Computed values

Crystal	Symmetry	Theory	C33 [GPa]	C44 [GPa]	C66 [GPa]	experiment
YAB (YAl₃(BO₃)₄)	R32	B3LYP	269	72.7	101	C33 270.9 GPa (295 K, ultrasonic pulse-echo), C44 74.9 GPa (295 K, ultrasonic pulse-echo)